Simulation summary

formula  space group  theory  remark  result  expt.
BaCu₉Si₄  I4/mcm  r2SCAN  -  ΔH_f -0.22 eV per atom  -
Nb₂Mo  I4/mmm  r2SCAN  -  modulus of elasticity in shear 53.9 GPa; elastic modulus 148 GPa; lateral contraction ratio ν 0.38; density 9.11 g cm⁻³; bulk modulus 203 GPa; universal elastic anisotropy index 1.6  -
Li4Ce3Ge4  Immm  r2SCAN  -  cell volume per atom 20.5 Å3/atom  volume 20.66 Å³/atom (200 K, diffraction)
TaNi7Pt4  P-1  r2SCAN  -  principal component of the electric field gradient at the tantalum site -11.9 ×10²¹ V/m²; Ta quadrupolar asymmetry parameter η_Q 0.94; absolute value of the nuclear quadrupole coupling constant of tantalum 913 MHz; highest zero-field quadrupole resonance frequency of the Ta nuclei 177 MHz  -
Sc₂N  R3̄m  r2SCAN  -  unscreened free-carrier plasma energy ħω_p 3.53 eV; minimum unscreened plasma energy over polarizations 2.03 eV; lowest plasmon energy ħω_pl 12.59 eV; percentage of solar radiation absorbed by an opaque slab 53 %; luminous transmittance of a 10 nm thick film 47 %; hyperbolic bandwidth 0.00 eV  -
KLiMnO₂  C2/m  r²SCAN+U  -  K/μ 2.18; longitudinal wave velocity 5.44 km s⁻¹; transverse speed of sound 2.90 km s⁻¹; average speed of sound 3.24 km s⁻¹; Debye temp. 406 K; minimum lattice contribution to the thermal conductivity 1.1 W/(m K)  -
HfCoRhPt  Pmmm  r2SCAN  -  unscreened free-carrier plasma energy ħω_p 4.46 eV; minimum unscreened plasma energy over polarizations 4.14 eV; lowest plasmon energy ħω_pl 9.29 eV; percentage of solar radiation absorbed by an opaque slab 46 %; luminous transmittance of a 10 nm thick film 16 %; hyperbolic bandwidth 0.00 eV  -
DyI₃  C2/m  HSE06  4f levels left out  calculated smallest direct gap 3.53 eV; calculated band gap including spin-orbit coupling 3.21 eV; calculated E_g^dir (with SOC) 3.39 eV  -
dhcp Al  P63/mmc  r2SCAN  -  resistivity × MFP, worst axis 6.14 ×10⁻¹⁶ Ω m²  -
SrRhGa5  P4/mmm  r2SCAN  -  d_NN(Rh–Ga) 2.57 Å; Ga–Ga nearest-neighbor distance 2.64 Å; d_NN(Sr–Ga) 3.11 Å  -
La₂Mg₁₅Al₂  R3̄m  r2SCAN  -  electron count per formula unit in the interstitial region 13.32  -
Ca₂YbReO₆  P2₁/c  HSE06  -  calculated smallest direct gap 1.49 eV  -
AgMg₃S₄  Pm3̄m  r2SCAN  -  N_4d(E_F) of Ag in states/(eV·Ag atom) 0.27; N_3p(E_F) of S in states/(eV·S atom) 0.20  -
C₁₆H₂₄Cu₃N₂O₂₂  P1̄  r²SCAN+rVV10  -  cell volume per atom 9.0 Å3/atom  -
SrMg8Al4  I4/mmm  r2SCAN  -  volume-normalized absorption cross section of a small nanosphere in water (400–700 nm) 8.7 μm²/μm³; volume-normalized absorption cross section of a small nanosphere in water (700–1350 nm) 2.3 μm²/μm³  -
CaCo₂SiC  Cmcm  r2SCAN  -  reflectivity at 450 nm 48 %; reflectivity at 550 nm 53 %; reflectivity at 633 nm 49 %; reflectivity at 650 nm 48 %  -